Calculated properties

Within OFR2, BiSr3O6 in R-3, #148 (remark: doubtful: it includes the strain energy of another functional's geometry) is found to have a heat of formation of -2.06 eV/atom.
GaCo9Sc2 in P4/mmm, #123 was studied in DFT-LDA, where its DOS within ~0.4 eV of EF equals 1.537 states/eV per atom, its spin polarisation near the Fermi level equals -56.15 % and its largest on-site spin moment equals 1.494 μ_B.
Within BLYP, NiRuTi2Sb2 in I-42d, #122 is found to have an electron effective mass m* of 1.04 m₀.
Within r2SCAN+rVV10, Sc3Y3AsS5 in Cm, #8 is found to have a heat of formation of -2.20 eV/atom.
Within r2SCAN meta-GGA, CdAu2SiS3Te in Cm, #8 (remark: doubtful: it includes the strain energy of another functional's geometry) is found to have a heat of formation of -0.31 eV/atom.
TiZnF6 in Fm-3m, #225 (at 16 GPa) was studied in G0W0+BSE, where its ground-state direct-exciton binding energy equals 1.969 eV, its energy of the lowest optically active exciton equals 6.609 eV and its index of refraction at 589 nm (excitons included) equals 1.540.
Ni4Pt2Pd in C2/m, #12 was studied in DFT (PBEsol), where its atomic volume equals 12.5 Å³/atom.
C5H5FBrN in P21/m, #11 (at 1.5 GPa) was studied in HSE06+D3, where its longest N bond length in the first coordination shell equals 1.062 angstrom and its volume change equals -10.71 %.
Au2AgK2FrP2 in C2/m, #12 was studied in HSE06 hybrid DFT, where its onset energy of strong light absorption (abs. coeff. 10/μm) equals 2.366 eV, its optical reflectance for 589 nm light equals 26.69 %, its optical constant n at 589 nm equals 3.124, its extinction coefficient κ (λ = 589 nm) equals 0.190, its optical constant n at 193 nm equals 1.275 and its extinction coefficient κ (λ = 193 nm) equals 1.201.
Within LAK, CaBaGeS4 in P21/m, #11 (-1% uniaxial strain along [100]) is found to have a calculated bandgap of 3.18 eV.
Within DFT (PBEsol), CuHg2GaSe3S in Cc is found to have an energy relative to the Cm ordering with 67% unlike pairs of -1.026 meV/atom.
Within SCAN, GaAlCuY in Cmc21, #36 is found to have a DOS within ~0.2 eV of EF of 0.399 states/eV per atom.
Ag2Sr2PSb in P-6m2, #187 (+4.5% biaxial strain in the (10-10) plane) was studied in HSE06 hybrid DFT, where its atomic volume equals 27.9 Å³/atom.
CsSe3 in P-1, #2 (+2.4% uniaxial strain along [001], other dimensions held) was studied in r2SCAN meta-GGA (remark: doubtful), where its directionally averaged hole effective mass (harmonic mean) equals 2.666 m₀.
Within MACE-MPA-0 (machine-learned potential), VHgF6 in R-3, #148 (remark: without LO-TO splitting) is found to have a highest Γ-point phonon frequency of 654 1/cm.
Within SevenNet-0 (machine-learned potential), NaLaRuH6 in F-43m is found to have a lowest zone-center optical phonon frequency (negative if imaginary) of 93.02 1/cm.
La3AsS3 in P21/m, #11 (-1.6% uniaxial strain along [001]) was studied in HSE06 hybrid DFT, where its calculated minimum direct band gap equals 0.766 eV, its strain-induced change in total energy equals 1.812 meV/atom and its uniaxial stress (tension positive) equals -1.256 GPa.
Within HSE06 hybrid DFT, chalcopyrite AlAgS2 in I-42d, #122 (+3% shear strain between [110] and [001]) is found to have a calculated bandgap of 3.17 eV. When unstrained AlAgS2 (I-42d) is measured, the band gap is 3.19 eV (single crystal, 300 K, thermoreflectance).
Within HSE06+BSE, HfO2 in Pca21, #29 (-2.25% uniaxial strain along [001], other dimensions held) is found to have an index of refraction at 589 nm (excitons included) of 2.249. Experiment gives unstrained HfO2 (phase not stated) a refractive index of 2.08 (at 480 nm).
Within DFT-LDA, VNi2AgS4 in P-42m, #111 (+2% biaxial strain in the (001) plane, other dimensions held) (remark: doubtful: the smearing may have much effect on the result) is found to have a total magnetic moment per atom of 0.00 μB per atom.
Ti2MnS4 in C2/m, #12 (at 2 GPa) was studied in optB88-vdW, where its DOS within ~0.2 eV of EF equals 0.641 states/eV per atom, its spin polarisation near the Fermi level equals -46.53 % and its largest on-site spin moment equals 2.570 μ_B.
Within HSEsol, Sr2MnO3 in C2/c (remark: not the ground state) is found to have a largest on-site spin moment of 4.360 μ_B.
BiSbTe3 in R3m, #160 was studied in LAK, where its DOS within ~0.2 eV of EF equals 0.069 states/eV per atom.
RuSr2S4 in I4/mmm, #139 (at 1 GPa) was studied in SCAN+rVV10, where its calculated bandgap equals 0.00 eV.